Calculated properties

We ran LDA on the trigonal W-Mo compound W2Mo (10-10) surface (P-3m1, no. 164) (3.9 Å film) and found that its near-Fermi-level density of states (DOS, window half-width ≈ 0.2 eV) is 1.054 states/eV per atom. We ran TPSS on N substituting for C in ScCrC2 (P63/mmc) (1 in 16) and found that its near-Fermi-level density of states (DOS, window half-width ≈ 0.4 eV) is 0.502 states/eV per atom. We ran PBEsol on the (0001) surface of ilmenite NiTiO3 (R-3) (18.1 Å film) and found that its nearest-neighbor distance averaged over all atoms is 1.890 Å, its height difference between the highest and lowest nuclei in the film is 15.96 Å and its smallest interatomic separation is 1.790 Å. We ran LDA on the N_S defect (site 2 of 2) in trigonal Hg6S2Se3Te (P3m1, no. 156) (1 in 8) and found that its average distance from the dopant site to its 4 nearest neighbors is 2.129 Å and its lattice volume change on a per-atom basis is -1.676 %. When the (11-20) surface plane of trigonal AlYO3 (aluminum yttrium oxide) (P3m1, no. 156) (5.0 Å film) is calculated with LDA, the surface energy σ is 0.68 J/m². When the (010) surface of AlGa2As3 (Cmc21) (3.5 Å film) is calculated with HSE06@PBE, the calculated electronic band gap is 2.84 eV. We ran LDA on the neutral V_K defect in monoclinic K2CaC2O6 (C2/m, no. 12) (33-atom cell, from the pure elements) (remark: doubtful: it includes the strain energy of another functional's geometry) and found that its formation energy E_f is 4.33 eV. We ran PBE on the neutral V_Ru defect in B2 RuAl (Pm-3m, no. 221) (32-atom cell) and found that its near-Fermi-level density of states (DOS, window half-width ≈ 0.4 eV) is 0.736 states/eV per atom. We ran PBEsol on the neutral H_i defect in hexagonal BaTiSi3O9 (P-6c2, no. 188) (28-atom cell) and found that its total spin moment ms of the cell is 1 μB and its highest spin magnetic moment among all atomic sites is 0.404 μB. We ran r2SCAN on a 2D sheet of CdGeCl6 and found that its E_vac − E_CBM is 4.91 eV. In experiments on Bi3Se4 (R-3m), the formation enthalpy is -204.5 kJ/mol, or -0.3028 eV/atom (powder, 298 K, EMF of concentration cells). We ran LDA on rhombohedral Bi3Se4 (bismuth selenide) (R-3m, no. 166) and found that its formation energy from the elements is -0.33 eV per atom. When orthorhombic NaLiO (sodium lithium oxide) (Pnma, no. 62) is calculated with SevenNet-0 (machine-learned potential), the cell volume per atom is 10.2 Å³/atom. We ran PBEsol on PtPdNi2Si2Ge2 (Pm) and found that its near-Fermi-level density of states (DOS, window half-width ≈ 0.4 eV) is 0.325 states/eV per atom and its enthalpy of mixing ΔH_mix from the Pm end members PtPdNi2Ge4 and PtPdNi2Si4 is 10.42 meV per atom. When a sheet of NbSeTe (P63mc) (4 layers) is calculated with rev-vdW-DF2, the near-Fermi-level density of states (DOS, window half-width ≈ 0.2 eV) is 1.028 states/eV per atom. We ran HSE06 on As substituting for Se in a sheet of Sb2SeTe2 (under +1.2% of biaxial strain in its plane, 1 in 7) and found that its calculated largest spacing between adjacent energy levels near the Fermi level is 0.549 eV, its calculated energy of the lowest unoccupied state relative to the highest occupied state is 0.122 eV and its highest spin magnetic moment among all atomic sites is 0.109 μB. When a 2D sheet of Al3In2GaSe6 (aluminum indium gallium selenide) is calculated with r2SCAN, the mixing enthalpy ΔH_mix with respect to In5GaSe6 and Al5GaSe6 in the same 2D structure is -14.17 meV per atom.